Computed values

Task: estimate the rev-vdW-DF2 result for a 2D form of pyrochroite H2MnO2 in P-3m1, No. 164 (layer count 2) (remark: not the ground state).
Answer: ionization potential (IP) 2.12 eV

Q: What does LDA give for a neutral Ge vacancy (site 2 of 2) in HfGe2SiO8 in P2 (24-atom cell) (remark: doubtful: the moment doesn't fit the electron count, so bands are partly filled on this k-mesh)?
A: The net spin magnetisation per cell is 2.265 μB and the largest local magnetic moment (spin contribution) is 0.520 μB.

Task: estimate the RPBE result for rhombohedral tantalum disulfide (TaS2) in R-3m, No. 166.
Answer: D(E) averaged from about 0.2 eV below to about 0.2 eV above EF 0.477 states/eV per atom and avg. Fermi velocity vF 5.402 10⁵ m/s

Task: estimate the PBEsol result for Bi substituting for Zr in a sheet of ZrSe2 (1 in 12).
Answer: substitutional energy 3.83 eV

Q: What does r2SCAN give for YNbO4 in P2/c (remark: doubtful: it includes the strain energy of another functional's geometry)?
A: The enthalpy of formation is -3.41 eV atom⁻¹.

Task: estimate the r2SCAN result for tetragonal MnFe6Co in P4/mmm, No. 123.
Answer: D(E) averaged from about 0.4 eV below to about 0.4 eV above EF 0.722 states/eV per atom, DOS spin polarization near EF -33.04 % and largest local magnetic moment (spin contribution) 2.919 μB

Task: estimate the PBE result for rutile SnO2 in P42/mnm.
Answer: unit cell dimension a 4.829 Å and c 3.239 Å
When SnO2 (P42/mnm) is measured, a = 4.754 Å (cassiterite).

Task: estimate the r2SCAN result for the (100) facet of tetragonal KNi2Se2 in I4/mmm, No. 139 (slab thickness = 7.7 Å).
Answer: work function φ 3.93 eV

Task: estimate the PET-MAD-S 1.6 (machine-learned potential) result for tetragonal Sr5Si2Se in P4/mmm, No. 123.
Answer: elastic constant C44 21.56 GPa and Voigt-Reuss-Hill Poisson ratio ν_VRH 0.358

Task: estimate the PBE result for an Au substitutional on Mg (Au_{Mg}) in orthorhombic magnesium silicon nitride (1 of 8 replaced) (remark: doubtful).
Answer: net spin magnetisation per cell 0.182 μB and largest local magnetic moment (spin contribution) 0.057 μB

Q: What does PBEsol give for Sn2SiGeO8 in Pmmm?
A: The direction-averaged hole mass mh (harmonic mean) is 1.669 mₑ, the Voigt–Reuss–Hill shear modulus is 105.3 GPa, the Young's modulus (Voigt–Reuss–Hill average) is 271.8 GPa, the highest Gamma-point phonon wavenumber of the calculated cell is 859.6 cm^-1, the Voigt-Reuss-Hill Poisson ratio ν_VRH is 0.290 and the polycrystalline longitudinal elastic wave velocity vl is 7.623 km/s.

Q: What does PBEsol give for the (110) facet of alpha-ThSi2-type strontium disilicide (slab thickness = 10.9 Å)?
A: The D(E) averaged from about 0.2 eV below to about 0.2 eV above EF is 0.385 states/eV per atom.

Task: estimate the LDA result for a sheet of WMo2S3Se3 (remark: doubtful: it includes the strain energy of another functional's geometry).
Answer: enthalpy of formation -0.84 eV atom⁻¹

Q: What does r²SCAN+D3(BJ) give for a sheet of GeAsSe?
A: The ionization potential (IP) is 5.93 eV.

Q: What does HSE06 give for the (100) surface of Li2MgZrO4 in I-4m2 (6.3 Å film)?
A: The calculated band gap is 4.51 eV.

Q: What does LDA give for the (11-20) facet of trigonal CSi2 in P3m1, No. 156 (slab thickness = 9.6 Å)?
A: The work function φ is 4.55 eV.

Q: What does r2SCAN give for a neutral vacancy on the La sublattice (V_{La}) (site 1 of 5) in monoclinic La5YO9 in Cm, No. 8 (45 atoms per supercell)?
A: The average nearest-neighbor outward relaxation at the defect site is 0.285 Å and the maximum host-atom displacement is 0.994 Å.

Q: What does r²SCAN+rVV10 give for monoclinic Bi2Sb2SeSTe4 in Cm, No. 8 (remark: doubtful: it includes the strain energy of another functional's geometry)?
A: The enthalpy of formation is -0.25 eV atom⁻¹.

Task: estimate the optB88-vdW result for HfSn2Se6 in C2/m.
Answer: enthalpy of formation -0.63 eV atom⁻¹

Q: What does r2SCAN give for CaB6 in Pm-3m?
A: The atomic volume is 10.1 Å^3/atom.
Experimentally, CaB6 (Pm-3m) has a volume of 10.17 Å³/atom (diffraction).

Task: estimate the WC result for YScTaNbO8 in P2 (remark: doubtful: it includes the strain energy of another functional's geometry).
Answer: enthalpy of formation -3.24 eV atom⁻¹

Task: estimate the PW91 result for a sheet of MoSe2.
Answer: ionization potential (IP) 5.40 eV

Q: What does PBE give for the (11-20) surface of HfLiGa in P-6m2 (6.6 Å film)?
A: The work function φ is 3.97 eV.

Q: What does PBE give for the (100) surface of Mg4ZnS5 in C2/m (5.3 Å film)?
A: The electron affinity (EA) is 3.52 eV.